First-principles data

With PBEsol, we obtain for the (11-20) surface of Ge1 Pb4 Se1 Te4 (#160) (8.8 Å thin film) a surface energy of 0.30 J/m2. Calculations on Al substituting for Y (site 1 of 2) in Y2TaNbO8 (C2) (1 in 4) with PBE yield a calculated widest gap near the Fermi level of 3.459 eV and a calculated gap between filled and empty levels of 3.459 eV. Calculations on the (001) surface of m-ZrO2 (10.4 Å thin film) with HSE06@PBE yield an electron affinity of 2.81 eV. Measurements on ZrO2 (phase not stated) find an electron affinity of 2.07 eV. With r2SCAN, we obtain for Se substituting for Sb in Al4As3Sb (Pmm2) (1 in 4) a substitution energy of -0.17 eV. With PBEsol, we obtain for a neutral germanium vacancy (site 3 of 3) in Ge3 N4 O2 Si1 (#1) (30-atom supercell, elemental reference states) (remark: doubtful) a formation energy of 10.62 eV. With PBE, we obtain for the (100) surface of As4 Ga2 In3 P1 (#44) (4.2 Å thin film) an ionization energy of 5.08 eV. Calculations on HfWCN (P3m1) with PBEsol yield a formation energy of -0.73 eV/atom. Calculations on 4H-Ge with MACE-MPA-0 (machine-learned potential) yield a volume of 23.5 Å³/atom. As measured, Ge (Fd-3m) has a volume of 22.64 Å³/atom (298 K, diffraction). With HSE06, we obtain for a sheet of InSbTe2Se (remark: doubtful: the step to a band edge, which was taken from another method's bands, may not hold here) a calculated band gap of 0.22 eV. With r2SCAN, we obtain for the (111) surface of PtCu3 (Pm-3m) (8.6 Å film) (remark: doubtful) a density of states within about 0.2 eV of the Fermi level of 0.320 states/eV per atom. With PBEsol, we obtain for a film, in (100) orientation, of manganese iron boride (MnFeB2) (about 7 Å thick, orientation given in the ordered crystal's axes, with vanadium in place of the outermost iron) a mean distance to the nearest neighbour of 1.930 Å, a height between the outermost atoms of 6.056 Å and a distance from a replaced site to the nearest atom of the rest of the film of 2.150 Å. With vdW-DF-C09, we obtain for a sheet of 3R-MoSe2 (R3m) (1 layer) an ionization energy of 5.60 eV. With PBE, we obtain for the (110) surface of TaVRu2 (P4/mmm) (6.2 Å film) (remark: doubtful: it includes the strain energy of another functional's geometry) a surface energy of 2.57 J/m2. Calculations on the (010) surface of Ge3 Si2 Sn1 (#44) (film thickness: 18.0 Å, termination: H) with LDA yield a surface energy relative to the bulk and H2 molecules of 0.202 J/m². With SCAN, we obtain for MnCo3 intermetallic (#221) (remark: doubtful: it includes the strain energy of another functional's geometry) an energy of mixing from Mn and Co in the Fm-3m structure of 19.09 meV/atom. With PET-OMat-S (machine-learned potential), we obtain for hafnium cobalt nickel silicide (HfCoNiSi2) (#119) (remark: without LO-TO splitting) a highest zone-center phonon frequency of 508 cm-1. Calculations on silver incorporated on the copper sublattice in AlCu intermetallic (#166) (substituted fraction x = 1/16) with LDA yield a lattice constant a of 2.741 Å, a lattice constant c of 12.11 Å, a mean distance from the doped site to its 12 nearest neighbours of 2.705 Å and a change in volume per atom of 1.424 %. Calculations on B3 Ga1 In2 N3 P3 (#157) with PBEsol (remark: doubtful: it includes the strain energy of another functional's geometry) yield a formation energy of -0.28 eV/atom. Calculations on TaW2Mo2 intermetallic (#42) with PBE yield a volume of 16.4 Å³/atom. Calculations on the (111) surface of antifluorite Mg2Ge (#225) (7.4 Å thin film) with PW91 yield a calculated band gap of 0.72 eV. When bulk Mg2Ge (Fm-3m) is measured, the band gap is 0.57 eV. Calculations on a neutral Sn vacancy in SnGe3 (R3m) (28-atom cell) with PBEsol yield a density of states within about 0.4 eV of the Fermi level of 0.263 states/eV per atom. Calculations on a free-standing 2D crystal of 4H-SnS2 (#186) (2L) with CHGNet 0.3.0+D3(BJ) (machine-learned potential) yield a cleavage energy of 0.37 J/m2. Calculations on the (11-20) surface of tungsten molybdenum nitride (WMoN2) (#156) (5.8 Å thin film) with PBEsol yield an ionization energy of 4.18 eV. With r²SCAN+D3(BJ)-ATM, we obtain for tin incorporated on the aluminum sublattice in cesium silver aluminum chloride (Cs2AgAlCl6) (#225) (substituted fraction x = 1/4) a net spin moment of the cell of 0.998 μB and a largest spin moment on one atom of 0.208 μB.